{"compound": "TaNbS2Te2", "space_group": "P-6m2", "system": "-1.5% biaxial strain parallel to (0001)", "method": "r2SCAN+rVV10", "density of states within about 0.2 eV of the Fermi energy [states/eV per atom]": 0.887}
{"compound": "ordered In0.25Ga0.75Se", "space_group": "P3m1", "method": "PET-MAD-S 1.6+D3(BJ) (machine-learned potential)", "softest optical mode frequency at q = 0 (negative if unstable) [cm⁻¹]": 12.63}
{"compound": "Al4Te2SeS", "space_group": "P3m1", "method": "PET-OMat-S+D3(BJ) (machine-learned potential)", "elastic stiffness coefficient c44 [GPa]": 8.18, "isotropic Poisson ratio (VRH)": 0.249}
{"compound": "TiSi2O6", "space_group": "C2", "method": "GGA-PBEsol", "computed band gap [eV]": 4.26}
{"compound": "PdNi", "space_group": "C2/m", "method": "MEAM (force field)", "volume per atom [Å³/atom]": 13.1}
{"compound": "VNb2CN2", "space_group": "P-6m2", "method": "GGA-PBEsol", "E_form [eV atom⁻¹]": -0.95}
{"compound": "ordered MnGa0.5Al0.5", "space_group": "Pmmm", "system": "ferromagnetic (010) sheets with alternating magnetization", "method": "GGA-PBE", "D_calc [g/cc]": 6.419, "average nearest-neighbor distance ⟨dNN⟩ [Å]": 2.618}
{"compound": "BeLa2Sb2Te", "space_group": "P-6m2", "method": "r2SCAN+SOC", "volume per atom [Å³/atom]": 39.0}
{"compound": "SrAg2Hg", "space_group": "Cmcm", "system": "+3.6% uniaxial strain along [001]", "method": "r2SCAN+SOC", "density of states within about 0.2 eV of the Fermi energy [states/eV per atom]": 0.411}
{"compound": "Rb2MnHgF6", "space_group": "Fm-3m", "method": "vdW-DF-cx", "remark": "doubtful: it includes the strain energy of another functional's geometry", "E_form [eV atom⁻¹]": -2.47}
{"compound": "ordered ZnS0.5Te0.5", "space_group": "P3m1", "system": "under 1.5 GPa pressure", "method": "GGA-PBEsol", "remark": "without LO-TO splitting", "top zone-centre optical mode [cm⁻¹]": 319}
{"compound": "TiMoS3Se", "space_group": "P3m1", "method": "PBE+D3(BJ)", "volume per atom [Å³/atom]": 18.4}
{"compound": "rutile zinc fluoride", "space_group": "P42/mnm", "method": "GGA-PBE", "static dielectric constant κ": 8.6}
{"compound": "trigonal selenium", "experiment": "volume = 26.10 Å³/atom (diffraction)", "method": "PBE+D3(BJ)", "remark": "doubtful: it relaxed to a cell whose proportions differ from the given one's by over 8%", "volume per atom [Å³/atom]": 24.4}
{"compound": "ordered Mg0.25Zn0.75O", "space_group": "Cm", "system": "+2.4% biaxial strain parallel to (100)", "method": "rigid-ion Morse (force field)", "E(ε) − E(0) [meV atom⁻¹]": 5.741, "mean in-plane stress σ∥ (positive = tensile) [GPa]": 2.731}
{"compound": "ordered W0.375Mo0.625N", "space_group": "Cm", "system": "+2% biaxial strain in (001), no Poisson relaxation", "method": "GGA-PBE", "density of states within about 0.4 eV of the Fermi energy [states/eV per atom]": 0.389}
{"compound": "NaMn2InSe4", "space_group": "I-42m", "method": "GGA-PBE", "mh* (harmonic average over directions) [m_e]": 1.626, "maximum local spin moment [μB]": 4.045}
{"compound": "Cd2Zn2S3Te", "space_group": "Pmmm", "method": "GGA-PBEsol", "E_form [eV atom⁻¹]": -0.34}
{"compound": "2H-gallium phosphide", "system": "+2% biaxial strain parallel to (0001)", "method": "GGA-PBE", "εzz (z normal to the (0001) plane) [%]": -0.648}
{"compound": "Ba2MgCl4I2", "space_group": "I4/mmm", "system": "under 1.5 GPa pressure", "method": "GGA-PBEsol", "volume per atom [Å³/atom]": 34.1}
{"compound": "HfZrS2Se2", "system": "atomically thin sheet, +2% equibiaxial in-plane strain", "method": "r2SCAN meta-GGA", "E(ε) − E(0) [meV atom⁻¹]": 8.933, "mean in-plane stress (σxx + σyy)/2 (negative in compression) [N/m]": 1.751}
{"compound": "ordered Mg0.5Zn0.5O", "space_group": "R-3m", "method": "PET-MAD-S 1.6 (machine-learned potential)", "G_Hill [GPa]": 90.79, "Young's modulus E in the Hill approximation [GPa]": 231.2, "structural energy difference relative to the Pmn21 form [meV atom⁻¹]": -32.74}
{"compound": "Ba2LaCu3O7", "space_group": "Pmmm", "system": "+1.5% biaxial strain in the (001) plane", "method": "PET-OMat-S (machine-learned potential)", "E(ε) − E(0) [meV atom⁻¹]": 4.496, "mean in-plane stress σ∥ (positive = tensile) [GPa]": 3.296}
{"compound": "Hf5CN4", "space_group": "R-3m", "method": "SevenNet-0 (machine-learned potential)", "volume per atom [Å³/atom]": 11.9}